BaAg2 (Cmmm) by PBEsol -> heat of formation -0.24 eV/atom
Ti3Co4Ag (R-3m), on the lattice of Ti3Co4Cu by PBEsol -> density of states within about 0.2 eV of the Fermi energy 0.758 states/eV per atom, G_H 56.00 GPa, isotropic Young's modulus in the Voigt–Reuss–Hill (VRH) scheme 156.1 GPa, elastic constant C11 360.6 GPa, elastic constant C12 207.9 GPa, elastic constant C13 180.2 GPa
LaCO (C2/m) by HSE06 -> calculated smallest direct gap 4.385 eV
Sc9Al3O2 (P-3m1) by r2SCAN (remark: doubtful: the average over energy may be far from the value at the Fermi level itself, and can even change the other way) -> density of states within about 0.4 eV of the Fermi energy 0.850 states/eV per atom
NaFeClBr3 (P1) by r2SCAN -> total magnetic moment per atom 0.00 μB/atom
Rb2Ga2As2O (C2/m) by TASK -> median energy of optical transitions 5.968 eV
In2Y2B3N7 (Imm2) by PBEsol -> volume per atom 11.1 Å³ per atom
Hf2NbTl (Cmcm) by PBEsol (remark: without LO-TO splitting) -> highest optical phonon frequency at Γ 175 cm^-1
TlSe-type InGaSe2, started as P4/ncc by PBEsol -> heat of formation -0.50 eV/atom
C10H8Br2F2N2Pt (P-1), at 0.5 GPa by HSE06+D3(BJ) -> calculated smallest direct gap 3.442 eV, hole effective mass (harmonic mean over directions) 3.676 mₑ
NbMoTi2O8 (C222) by PET-OMat-S (machine-learned potential) -> volume per atom 12.9 Å³ per atom
TaAu3 (Pmmn) by HSE06 -> Debye temperature Θ_D from the average sound velocity 246.6 K
TiIrSi (Pnma), at 10 GPa by r2SCAN -> unit cell dimension a 6.159 Å, lattice constant b 3.803 Å, unit-cell parameter c 7.135 Å, crystal density 10.66 g/cm3, mean distance to the closest neighbouring atom 2.448 Å, min. Si–1NN distance 2.348 Å
Ca2CoNi3 (C2/m) by PET-OMat-S (machine-learned potential) -> B_0 90 GPa
C2N4O4S3 (C2/c), at 3 GPa by rVV10 (remark: without LO-TO splitting) -> highest optical phonon frequency at Γ 1464 cm^-1
ScIr2Ga4 (R-3m) by MACE-MPA-0 (machine-learned potential) -> B_0 127 GPa
PdGeS3 (C2/m) by r2SCAN+rVV10 -> volume per atom 21.3 Å³ per atom
Y2Cr2C3 (C2/m), +1% biaxial strain in the (001) plane by r2SCAN -> density of states within about 0.2 eV of the Fermi energy 0.640 states/eV per atom, strain-induced change in total energy 2.299 meV per atom, average in-plane normal stress (+ tensile, − compressive) 2.631 GPa
LaRhSiP (P4/nmm) by PBEsol -> lowest optical phonon frequency at Γ (imaginary shown as negative) 68.63 cm^-1
Ti9O17 (P-1), -1% biaxial strain in the (010) plane by HSE06 -> volume per atom 10.3 Å³ per atom [lab value: unstrained Ti9O17 (P-1): volume = 10.53 Å³/atom (diffraction)]
RhPt2Cu4Ni (I4/mmm), -1.5% biaxial strain in the (001) plane by HISS+SOC (remark: doubtful: the cells may be in different spin or electronic states, so their differences needn't come from the stated change) -> density of states within about 0.2 eV of the Fermi energy 0.539 states/eV per atom, strain-induced change in total energy 0.183 meV per atom, average in-plane normal stress (+ tensile, − compressive) -1.075 GPa
Hf4Fe3Pt (P4/mmm) by MACE-MPA-0 (machine-learned potential) -> heat of formation -0.48 eV/atom
gupeiite (triiron silicide) by MN15-L -> total magnetic moment per atom 1.77 μB/atom [lab value: saturation moment per atom = 1.2 μB (DO3, extrapolated to 0 K)]
Ag2SnSe2Te (Cmc21), at 0.5 GPa by MACE-MPA-0 (machine-learned potential) -> volume per atom 30.1 Å³ per atom